Compound; Space group; Functional; Volume [Å³ per atom]; expt.
MgPdF6; P21/c; r2SCAN+rVV10; 12; MgPdF6 (R-3): volume = 12.06 Å³/atom (diffraction)